DFT-r2SCAN gives rhombohedral YSc2InN4 [R-3m] an E_f of -1.56 eV per atom.
DFT-r2SCAN predicts that rhombohedral lithium bismuthate (LiBiO3) [R-3c] (pressure: 5 GPa) has a volume strain εV of -3.671 %.
Measurements on TiS2 (P-3m1) find a volume of 19.14 Å³/atom (diffraction). rev-vdW-DF2 predicts that 1T-titanium disulfide has a cell volume per atom of 18.6 Å³/atom.
DFT-r2SCAN predicts that GaAlNP [P3m1] has an E_f of -0.49 eV per atom.
MACE-MPA-0 (machine-learned potential) predicts that KC [I41/acd] has a bulk modulus B0 of 33 GPa.
In the lab, Nb2O5 (phase not stated) shows a formation enthalpy of -462.96 kcal/mol (298 K). DFT-r2SCAN gives orthorhombic niobium pentoxide (Nb2O5) [Pmmn] an E_f of -2.88 eV per atom.
MACE-MPA-0 (machine-learned potential) predicts that orthorhombic LiNb2O5 [Cmmm] has a lowest zone-center optical phonon frequency (negative if imaginary) of -284.9 cm-1.
DFT-PBEsol gives orthorhombic Hg2SnSe2Te [Imm2] (fixed Pb2SnSe2Te cell) an avg. NN distance rNN of 2.917 Å and an average distance from the Hg site to its 6 nearest neighbors of 3.107 Å.
DFT-r2SCAN predicts that monoclinic Pb2ZrSnSe6 [Cm] has a shortest Sn–X distance (X in the first shell) of 2.479 Å and a longest Sn–X distance (X = first-shell neighbor) of 2.628 Å.
revPBE gives monoclinic ordered TiSi0.5Ge1.5 [Cm] (remark: doubtful: it includes the strain energy of another functional's geometry) an E_f of -0.11 eV per atom.
SCAN gives cubic ZnAg2Ge [Fm-3m] a cell volume per atom of 16.7 Å³/atom.
vdW-DF-C09 predicts that orthorhombic LuYIn4Ga2 [Pmm2] has a cell volume per atom of 22.0 Å³/atom.
SevenNet-l3i5 (machine-learned potential) predicts that orthorhombic Re3C [Cmcm] has an E_f of 0.10 eV per atom.
PET-OMat-S (machine-learned potential) predicts that rhombohedral FeCo3Ni [R3m] has an E_f of 0.02 eV per atom.
DFT-PBEsol predicts that a freestanding sheet of HfSnSe2Te2 (biaxial in-plane strain ε = -1%) has a DOS near EF (about ±0.2 eV) of 0.246 states/eV per atom, an E_strained − E_unstrained of 2.010 meV per atom and a mean in-plane 2D stress (positive = tensile) of -0.716 N/m.
DFT-PBEsol gives tetragonal NaYCdN2 [P-4m2] a volumetric mass density of 4.259 g/cm3, an avg. NN distance rNN of 2.397 Å, a lattice parameter a of 4.133 Å, a c-axis length of 5.760 Å and an average distance from the Na site to its 6 nearest neighbors of 2.819 Å.
optB88-vdW predicts that TiSnS4 [P-6m2] has an E_f of -0.78 eV per atom.
MACE-MPA-0+D3(BJ) (machine-learned potential) gives B20 cobalt monosilicide (+4.5% shear deformation between [001] and [110]) a lowest zone-center optical phonon frequency (negative if imaginary) of 194.9 cm-1.
WC gives tetragonal Ba2AuGaO4 [P4/mmm] a DOS near EF (about ±0.2 eV) of 0.148 states/eV per atom.
PW91 predicts that CoRh [P-6m2] has a computed band-gap energy of 0.00 eV.
PBEsol+D3 gives a freestanding sheet of Zn2PBr (-1.5% uniaxial strain along the shortest lattice vector) an E_strained − E_unstrained of 1.404 meV per atom and an in-plane uniaxial stress (+ tensile, − compressive) of -0.930 N/m.
PET-OMat-S+D3(BJ) (machine-learned potential) gives TaNb2Bi3 [Cm] a bulk modulus B0 of 125 GPa.
DFT-PBE gives monoclinic MgZn5S6 [Cm] a cell volume per atom of 20.7 Å³/atom.
DFT-PBE gives VIr4B2P [I4/mcm] an E_f of -0.16 eV per atom.